| Crystal | Symmetry | Case | Functional | Remark | Result | measured |
|---|---|---|---|---|---|---|
| CuPt-ordered GaAs0.5Sb0.5 | - | neutral interstitial gallium, 28-atom cell | RPBE | doubtful | density of states within about 0.4 eV of the Fermi level 0.119 states/eV per atom | - |
| HfNbV2O8 | Pmmm | - | LDA | - | density of states within about 0.4 eV of the Fermi level 0.545 states/eV per atom; spin polarisation near the Fermi level 82.20 %; largest spin moment on one atom 1.152 μB | - |
| nickel bromide (NiBr2) | R-3m | two-dimensional crystal, 3 layers | rVV10 | - | ionization energy 6.14 eV | - |
| CoMn intermetallic | R-3m | (10-10) facet, 3.5 Å film | PBEsol | doubtful | surface energy 3.47 J/m2 | - |
| Ti4Al2CN | P-3m1 | iron atom occupying an aluminum lattice site, 1 in 8 | MACE-MPA-0 (machine-learned potential) | - | substitution energy 1.70 eV | - |
| hexagonal diamond Si | P63/mmc | - | LDA | - | lattice constant a 3.805 Å; lattice constant c 6.294 Å; density 2.363 g/cm³; mean distance to the nearest neighbour 2.336 Å; shortest distance between two atoms other than H 2.336 Å | a = 3.8, c = 6.28 Å (δ-Si, α-La type, decompressed from β-Si); Si (Fd-3m): density 2.33 g/cm³ (bulk) |
| HfGeO4 | P2/c | (001) surface, 4.9 Å film | PBEsol | - | ionization energy 5.79 eV | - |
| strontium copper antimonide (SrCu2Sb2) | P4/nmm | (100) facet, 11.5 Å film | r2SCAN | - | work function 3.98 eV | - |
| Si3Ge2C3 | Cmm2 | - | PET-OMat-S (machine-learned potential) | - | energy of formation 0.34 eV/atom | - |
| NaGeN | P63mc | (11-20) surface, 9.3 Å film | rVV10 | doubtful: it includes the strain energy of another functional's geometry | surface energy 0.80 J/m2 | - |
| SnSiO4 | Cmmm | In substituting for Sn, 1 in 4 | PBEsol | - | substitution energy 2.03 eV | - |
| SnPtSSe3 | - | two-dimensional crystal | PET-OMat-S (machine-learned potential) | - | energy of mixing from Pt2SSe3 and Sn2SSe3 as such sheets -11 meV/atom | - |
| CoNiSi2 | - | (110) film, about 9 Å thick ({110} on the underlying tetragonal axes), with Fe for the outermost Co | r2SCAN | - | net moment 0.33 μB/atom | - |
| molybdenum thallium telluride (Mo3TlTe3) | P6_3/m | - | PBEsol | - | lattice constant a 9.422 Å; lattice constant c 4.562 Å; density 8.286 g/cm³; mean distance to the nearest neighbour 2.835 Å; shortest distance between two atoms 2.637 Å | a = 9.428, c = 4.583 Å (Tl2Mo6Se6 type, single crystal, X-ray diffraction) |
| ordered Mg0.5Cd0.5S | R-3m | neutral magnesium on the cadmium site, 28-atom cell, from the pure elements | PBE | - | defect formation energy -1.85 eV | - |
| ordered Ge2.5Si0.5N4 | I-4 | - | r2SCAN | - | calculated widest gap near the Fermi level 2.737 eV; calculated gap between filled and empty levels 2.737 eV | - |
| lanthanum platinum silicide (LaPt2Si) | R-3m | neutral vacancy on the lanthanum sublattice, 32-atom cell, from the pure elements | PBEsol | - | defect formation energy 4.63 eV | - |
| In2AsSb | P3m1 | - | PBEsol | - | volume 31.4 Å³/atom | - |
| yttrium aluminum nitride (Y3AlN4) | P-43m | neutral vacancy on the nitrogen sublattice, 32-atom cell, from the pure elements | SevenNet-l3i5 (machine-learned potential) | - | defect formation energy 3.13 eV | - |
| ordered In0.5Al0.5As | Cm | - | PET-OMAD-S (machine-learned potential) | - | energy of formation -0.30 eV/atom | - |
| ordered GaAs0.8Sb0.2 | Imm2 | (010) facet, 10.2 Å film | PBE | - | ionization energy 4.53 eV | - |
| wurtzite AlAs | P6_3mc | (10-10) facet, 10.5 Å film | rSCAN | doubtful: it includes the strain energy of another functional's geometry | surface energy 0.75 J/m2 | - |
| Y3Au2 intermetallic | P4/mbm | - | PBEsol | - | lattice constant a 8.055 Å; lattice constant c 3.753 Å; density 9.011 g/cm³; mean distance to the nearest neighbour 3.027 Å; shortest distance between two atoms 2.998 Å | a = 8.059, c = 3.907 Å (293 K, diffraction) |
| In3GaSb2P2 | Amm2 | - | r²SCAN+D3(BJ) | - | shear modulus (Hill average) 28.98 GPa; Young's modulus (Hill average) 74.66 GPa; highest zone-centre vibration of the computed cell 311.9 cm⁻¹; energy of mixing from In3GaSb4 and In3GaP4 in the Amm2 structure 57.65 meV/atom; Poisson's ratio (Hill average) 0.288; Vickers hardness (empirical estimate) 4.376 GPa | - |
| Sn3Ge4Si5 | P3m1 | neutral germanium on the tin site (site 3 of 3), 36-atom cell | r2SCAN | - | mean outward shift of the defect site's first shell of neighbours -0.141 Å; largest shift of a host atom 0.142 Å | - |
| ordered Ta0.5Nb0.5N | Pmma | zirconium atom occupying a niobium lattice site, 1 in 8 | PBE | - | lattice constant a 5.589 Å; lattice constant b 2.988 Å; lattice constant c 5.177 Å; mean distance from the doped site to its 6 nearest neighbours 2.260 Å; change in volume per atom 0.677 % | - |
| ordered Mg0.5Zn0.5O | Cmmm | - | HSE06@PBE | - | calculated band gap 3.66 eV | Mg0.5Zn0.5O (alloy): band gap 4.5 eV (film) |
| B1 MgSe | - | (001) facet, 8.2 Å film | HSE06@PBE | - | ionization energy 5.92 eV | - |
| tantalum vanadium sulfide (TaVS4) | P-6m2 | antimony atom occupying a tantalum lattice site, 1 in 4 | PBE+D3(BJ) | - | density of states within about 0.4 eV of the Fermi level 0.477 states/eV per atom; spin polarisation near the Fermi level -19.01 %; net spin moment of the cell 3.385 μB; largest spin moment on one atom 0.788 μB | - |
| tin phosphide (SnP) | I4mm | (100) facet, 11.6 Å film | PBE | - | work function 4.75 eV | - |
| ordered NaCl0.6Br0.4 | C2/m | (100) facet, 9.1 Å film | PBE | - | ionization energy 6.41 eV | - |
| SnSi3 | C2/m | (110) surface, 3.9 Å film, hydrogen-capped | PBE0@PBE | - | electron affinity 2.16 eV | - |